According to r2SCAN, CaHg$_3$ (space group Pm$\bar{3}$m, No. 221) has a cell volume per atom of 25.0 Å³ per atom. At the r2SCAN level, LiBeH$_3$ (space group C2, No. 5) shows a cell volume per atom of 9.1 Å³ per atom. In experiments on LiBeH3 (Pnma), the volume is 6.30 Å³/atom (diffraction). According to r2SCAN, RaSeO$_4$ (space group I4$_1$/a, No. 88) has a cell volume per atom of 16.9 Å³ per atom. At the HSE06 level, LaGaTeO$_6$ (space group P312, No. 149) shows a cell volume per atom of 13.3 Å³ per atom. According to r2SCAN, LaAgTi$_2$O$_6$ (space group Fm$\bar{3}$m, No. 225) has a cell volume per atom of 11.7 Å³ per atom. At the r2SCAN level, Mg(HCO$_2$)$_2$ (space group P2$_1$/c, No. 14) shows a cell volume per atom of 10.1 Å³ per atom. At the r2SCAN level, Zr$_3$ON$_2$ (space group P$\bar{3}$m1, No. 164) shows a cell volume per atom of 12.1 Å³ per atom. At the r2SCAN+rVV10 level, LaAuSb2 (space group P4/nmm) shows a cell volume per atom of 26.1 Å³ per atom. Measurements on it find a volume of 25.66 Å³/atom (diffraction). According to r2SCAN, HoAgPF (space group P4/nmm, No. 129) has a cell volume per atom of 16.2 Å³ per atom. According to r2SCAN, Sr$_3$HgTa$_2$O$_9$ (space group P$\bar{3}$m1, No. 164) has a cell volume per atom of 14.3 Å³ per atom. At the r2SCAN+rVV10 level, BaAu$_2$(SO$_4$)$_4$ (space group C2/m, No. 12) shows a cell volume per atom of 15.5 Å³ per atom. At the r2SCAN+rVV10 level, Sn$_4$TeSe$_7$ (space group P3m1, No. 156) shows a cell volume per atom of 27.2 Å³ per atom. At the r2SCAN+rVV10 level, BaSi$_3$ (space group P2$_1$/m, No. 11) shows a cell volume per atom of 24.1 Å³ per atom. According to HSE06, ThZnP2 (space group P3m1) has a cell volume per atom of 24.0 Å³ per atom. At the r2SCAN+rVV10 level, AgZnGaTe$_3$ (space group C222$_1$, No. 20) shows a cell volume per atom of 29.4 Å³ per atom. According to r2SCAN, KPt$_5$(CN)$_{11}$ (space group C2, No. 5) has a cell volume per atom of 18.8 Å³ per atom.